{"compound": "Heusler LuCu2In", "space_group": "Fm-3m", "system": "at 10 GPa", "method": "PET-MAD-S 1.6 (machine-learned potential)", "lowest optical phonon at the zone centre (negative if imaginary) [cm⁻¹]": 144.4}
{"compound": "ordered GaP0.875As0.125", "space_group": "R3", "system": "+2% biaxial strain in the (0001) plane", "method": "GFN1-xTB (tight binding)", "energy relative to the unstrained cell [meV/atom]": 5.930, "mean in-plane stress, positive in tension [GPa]": 2.162}
{"compound": "Nb2MoWS8", "system": "free-standing 2D crystal, +0.5% biaxial strain in its plane", "method": "DFT-LDA", "work function [eV]": 6.14}
{"compound": "MgSnTe2", "space_group": "P4/mmm", "method": "DFT (PBE)", "remark": "without LO-TO splitting", "highest zone-center phonon [cm⁻¹]": 106}
{"compound": "ScNbSe2Te2", "space_group": "P-6m2", "method": "PBE+D3(BJ)", "formation energy [eV per atom]": -0.77}
{"compound": "ZrMn4P2", "space_group": "P42/mnm", "method": "DFT (PBE)", "formation energy [eV per atom]": -0.74}
{"compound": "CoNi3Al4", "space_group": "P4/mmm", "system": "+1.5% biaxial strain in the (001) plane", "method": "DFT (PBEsol)", "theoretical band gap [eV]": 0.00}
{"compound": "Ni4TiGeO8", "space_group": "F-43m", "method": "r2SCAN meta-GGA", "remark": "not the ground state", "magnetic moment [μB per atom]": 0.57}
{"compound": "AlInAsSb", "space_group": "Pmm2", "method": "DFT (PBE)", "remark": "without LO-TO splitting", "highest zone-center phonon [cm⁻¹]": 317}
{"compound": "CdPO3", "space_group": "R3", "system": "+2.4% uniaxial strain along [0001]", "method": "DFT (PBE)", "theoretical band gap [eV]": 1.37}
{"compound": "Ga2Al2GeO8", "space_group": "C2/m", "system": "on the lattice of Ga2Al2SiO8", "method": "r2SCAN meta-GGA", "mean distance to the nearest neighbour [Å]": 1.780, "mean distance from the Ge site to its 6 nearest neighbours [Å]": 1.880}
{"compound": "Hf3ZrO8", "space_group": "P4/mmm", "method": "GLLB-SC", "theoretical band gap [eV]": 6.33}
{"compound": "PbSi4C5", "space_group": "P3m1", "method": "DFT (PBEsol)", "electron effective mass [electron masses]": 0.53}
{"compound": "CsPbCl2Br perovskite", "space_group": "P4/mmm", "system": "-3% uniaxial strain along [100]", "method": "revPBE", "hole mass (harmonic mean over directions) [m_e]": 0.170}
{"compound": "VNbCN", "space_group": "P3m1", "method": "r2SCAN meta-GGA", "volume [Å³ per atom]": 9.9}
{"compound": "ordered MoSe1.5Te0.5", "space_group": "P3m1", "system": "+1.6% biaxial strain in the (0001) plane, other dimensions held", "method": "GLLB-SC", "theoretical band gap [eV]": 0.78, "experiment": "MoSe1.5Te0.5 (alloy, P63/mmc): optical gap = 1.42 eV (1 layer, photoluminescence peak)"}